Compound	Symmetry	System	Theory	Remark	Result	experiment
In2SeS	-	neutral Se vacancy in a sheet, 32-atom cell	DFT (PBEsol)	doubtful	ionization potential 5.7 eV	-
cubic spinel Rh2CuO4	-	-	DFT (r2SCAN)	doubtful: the cell's symmetry or starting geometry may have kept it from a lower structure	lattice constant a 8.507 Å	-
Zn3CuPt	C2/c, monoclinic	-	optPBE-vdW	doubtful: it includes the strain energy of another functional's geometry	formation energy -0.3 eV per atom	-
L12 Fe3Ge	-	-	LAK	-	density of states within about 0.4 eV of the Fermi level 0.406 states/eV per atom; spin polarisation near the Fermi level -12.17 %; largest spin moment on one atom 2.803 μB	ordered moment = 2.2 μB (for Fe, magnetization and Mossbauer spectroscopy)
CrMoC	P3m1, trigonal	-	DFT (PBEsol)	-	calculated band gap 0.0 eV	-
Zr2Sn2S7Se	Pm	sheet, 1 layer	DFT (LDA)	doubtful: the gap is so narrow that the bands may be inverted	mean electron effective mass 0.50 electron masses	-
SnAs	-	(10-10) film, about 10 Å thick, with Au for the outermost As	DFT (PBEsol)	-	mean distance to the nearest neighbour 2.812 Å; height between the outermost atoms 8.607 Å; distance from a replaced site to the nearest atom of the rest of the film 2.775 Å	-
AlV8Ge2(110)	C2/m, monoclinic	7.9 Å thin film	HISS	-	work function 3.9 eV	-
Zn2Cd3S3Te2	Cm, monoclinic	Hg-for-Cd substitution (HgCd) (site 3 of 3), 1-in-9 replacement	vdW-DF	-	calculated gap between filled and empty levels 0.000 eV	-
Ga3PtBa	I4mm, tetragonal	-	DFT (PBEsol)	without LO-TO splitting	highest zone-center phonon frequency 185 cm⁻¹	-
InAl7Ir2Ba2	P2/m, monoclinic	-	DFT (PBEsol)	-	shear modulus (Hill average) 34.79 GPa; Young's modulus (Hill average) 87.47 GPa; highest zone-centre vibration of the computed cell 469.1 cm⁻¹; energy of mixing from BaIrIn4 and BaIrAl4 in the Pmma structure 54.07 meV/atom; Poisson's ratio (Hill average) 0.257; longitudinal speed of sound in a polycrystal 4.140 km/s	-
Zn3PtSc3Si2(10-10)	P-62m, hexagonal	11.3 Å thin film	r²SCAN+SOC	-	density of states within about 0.2 eV of the Fermi level 0.363 states/eV per atom	-
Co2NbScSb2(100)	Pmn2_1, orthorhombic	10.5 Å thin film	r²SCAN+rVV10	-	calculated band gap 0.2 eV	-
Ga3In3N4As2	P3m1, trigonal	Co-for-Ga substitution (CoGa) (site 2 of 3), 1-in-9 replacement	DFT (r2SCAN)	-	lattice constant a 3.565 Å; lattice constant c 18.39 Å; mean distance from the doped site to its 3 nearest neighbours 2.210 Å; change in volume per atom -0.635 %	-
Al5Ni2RuTi2	P4/mmm, tetragonal	-	hybrid DFT (HSE06)	doubtful: it includes the strain energy of another functional's geometry	formation energy -0.7 eV per atom	-
AuRb3I2(100)	I4/mmm, tetragonal	5.1 Å thin film	hybrid DFT (HSE06)	-	surface energy 0.1 J/m²	-
MnAt2	C2/m	neutral Li interstitial, 36-atom cell	r²SCAN+rVV10	doubtful	net spin moment of the cell 0.000 μB; largest spin moment on one atom 4.621 μB	-
BiTb2O2	I4/mmm, tetragonal	-	BEEF-vdW	-	density of states within about 0.2 eV of the Fermi level 1.382 states/eV per atom; spin polarisation near the Fermi level -91.18 %; largest spin moment on one atom 5.730 μB	-
NbTiCr2N4	P1, triclinic	C-for-N substitution (CN) (site 5 of 8), 1-in-16 replacement	DFT (r2SCAN)	-	density of states within about 0.4 eV of the Fermi level 0.277 states/eV per atom; spin polarisation near the Fermi level -1.44 %; net spin moment of the cell 0.130 μB; largest spin moment on one atom 2.578 μB	-
CoBaSi(100)	P4/nmm, tetragonal	3.9 Å thin film	DFT (PBEsol)	-	surface energy 1.0 J/m²	-
V2Ta2C3	P-1, triclinic	Zr-for-Ta substitution (Zr_Ta), 1-in-10 replacement	SevenNet-0 (machine-learned potential)	-	substitution energy -0.5 eV	-
AlCuNi	I4mm, tetragonal	-	DFT (LDA)	-	density of states within about 0.2 eV of the Fermi level 0.436 states/eV per atom; mean Fermi velocity 6.605 10⁵ m/s	-
Y2Se3(001)	Fddd, orthorhombic	6.0 Å thin film	DFT (PBEsol)	-	surface energy 0.6 J/m²	-
Sn8Ge4PbSi3	Pm	-	DFT (r2SCAN)	-	volume 29 Å³ per atom	-